Computed values

crystal & space group & case & lab value & theory & remark & result \\
\hline
wurtzite HgSe & - & - & - & MS2 & - & energy relative to the rocksalt structure -101.0 meV/atom \\
WS3 & Pm-3m & - & - & TM & - & volume 25.4 Å³ per atom \\
Cd$_2$S$_4$TeZn$_3$ & #160 & - & - & PET-OMAD-S (machine-learned potential) & - & shear modulus (Hill average) 20.17 GPa; Young's modulus (Hill average) 54.45 GPa; elastic constant C11 85.83 GPa; elastic constant C12 46.27 GPa; elastic constant C13 40.51 GPa; elastic constant C33 121.1 GPa \\
Fe$_2$LuO$_4$ & #166 & - & net moment 0.414 μB/atom (a saturated moment, from the magnetisation) & r²SCAN & - & net moment 1.29 μB per atom \\
MoO$_{12}$W$_3$ & #47 & +1.6% equibiaxial strain in (010) & - & PBEsol & doubtful: the gap is so narrow that the bands may be inverted & hole mass (harmonic mean over directions) 1.737 m_e \\
NiAs-type TeTi & - & external pressure of 3 GPa & - & PBEsol+DMFT & - & largest lasting moment of a d shell in the paramagnet 0.296 μB; largest instantaneous moment of a d shell 1.747 μB; mass enhancement of the quasiparticles 1.375 \\
InNY$_3$ & #221 & - & - & r²SCAN & - & density 5.903 g/cm³; lattice constant a 4.810 Å \\
Kr & #225 & external pressure of 1 GPa & Kr (solid, Fm-3m) at ambient pressure: band gap 11.6 eV (single crystal) & HSE06+D3 & - & theoretical smallest direct gap 8.755 eV; hole mass (harmonic mean over directions) 1.708 m_e \\
La4Y4SnGe3N2 & Amm2 & - & - & PBEsol & - & energy of formation -1.12 eV per atom \\
Co$_2$Nb$_3$NiSi$_3$ & #156 & uniaxially strained by +2% along [0001] & - & TM & - & reflectance at 589 nm 53.39 %; refractive index at 589 nm 5.005; extinction coefficient at 589 nm 2.626; refractive index at 193 nm 1.472; extinction coefficient at 193 nm 2.621 \\
Au$_5$Mo & #189 & - & - & r²SCAN & - & lattice constant a 4.948 Å; lattice constant c 4.869 Å; density 17.38 g/cm³; mean distance to the nearest neighbour 2.809 Å; shortest distance from Au to its first shell of neighbours 2.761 Å; longest distance from Au to its first shell of neighbours 2.957 Å \\
GaP & #166 & [11$\bar{2}$0]–[1$\bar{1}$00] shear strain: +4.5% & unstrained GaP (F-43m): smallest direct gap 2.78 eV (E0 end point of the alloy series) & WC+SOC & - & theoretical smallest direct gap 0.959 eV \\
CoCuF$_6$Rh & #149 & - & - & PBEsol & - & volume 11.9 Å³ per atom \\
I$_4$Li$_2$Mg & #74 & - & - & GW (G0W0 from r²SCAN) & - & theoretical band gap 4.28 eV \\
C$_{16}$H$_{12}$N$_8$Se$_2$ & #2 & - & - & r²SCAN+D3(BJ) & - & volume 10.5 Å³ per atom \\
Ir$_2$Pt$_2$Rh$_3$ & #12 & - & - & HSE06 & - & density of states within about 0.2 eV of the Fermi level 0.897 states/eV per atom \\